Computed values

At the PBEsol level, GaIn in Pm-3m shows a cell length a of 3.529 Å, a density of 6.974 g/cm^3, a nearest-neighbor distance averaged over all atoms of 3.056 Å and a shortest distance between gallium and a neighbouring atom of 3.056 Å. At the MACE-MPA-0 (machine-learned potential) level, AuBiP2O7 in C2 shows a volume per atom of 14.8 Å3/atom. According to MACE-MPA-0 (machine-learned potential), Hf2WC3 in I4/mmm (remark: without LO-TO splitting) has a highest optical phonon frequency at Γ of 678 cm^-1. According to LDA, SrAlGeH in P3m1 has a Debye temperature derived from elastic moduli of 402.1 K. At the PBEsol level, WNiSr$_2$O$_6$ in Fm-3m (at the lattice parameters of Ba$_2$NiWO$_6$) shows a largest on-site spin moment of 1.588 μB. When WNiSr2O6 (I4/m) is measured, the ordered moment is 1.9 μB (for Ni, give or take 0.2, at 1.5 K, by neutron diffraction, on a powder). According to PBE+D3, Zn$_2$CdMgO$_4$ in P4mm has a calculated bandgap energy of 0.36 eV. According to PBEsol, HfC in P-6m2 has a ΔE$_f$ of -0.23 eV/atom. In experiments on HfC (Fm-3m), the formation enthalpy is -52.3 kcal/mol (298 K). According to PBEsol, Ga$_5$In$_2$N$_7$ in I-4m2 has a volume per atom of 12.4 Å3/atom. At the LDA level, Mn$_3$LaSi$_2$ in P6/mmm (antiferromagnetic order between adjacent (0001) planes) shows a D(E) averaged from about 0.4 eV below to about 0.4 eV above E$_F$ of 0.991 states/eV per atom, a largest on-site spin moment of 1.969 μB and an energy difference ΔE with respect to the ferromagnetically initialised state of 58.26 meV per Mn atom. At the SevenNet-0 (machine-learned potential) level, ZnCdSiO$_4$ in Imma (remark: without LO-TO splitting) shows a highest optical phonon frequency at Γ of 708 cm^-1. According to LDA, Ga$_4$InSb$_5$ in R3m has a ΔE$_f$ of -0.12 eV/atom. At the SevenNet-l3i5 (machine-learned potential) level, a sheet of Bi2Te3 (-1% biaxial strain in its plane) shows a lowest optical phonon frequency at Γ (imaginary shown as negative) of 29.50 cm^-1. At the LDA level, PtSeS in P-3m1 (at the lattice parameters of HfSeS) shows a calculated bandgap energy of 0.65 eV. According to PET-OMat-S (machine-learned potential), Al3GaP4 in P-43m (-1.6% biaxial strain in the (111) plane) has a strain energy of 6.167 meV/atom and a mean in-plane stress (negative in compression) of -3.026 GPa. At the MACE-MPA-0 (machine-learned potential) level, Al$_4$InSb$_5$ in R3m shows a ΔE$_f$ of -0.15 eV/atom. At the PBE level, CdZn3Te4 in Amm2 (+1.6% uniaxial strain along [001]) shows a calculated bandgap energy of 0.79 eV.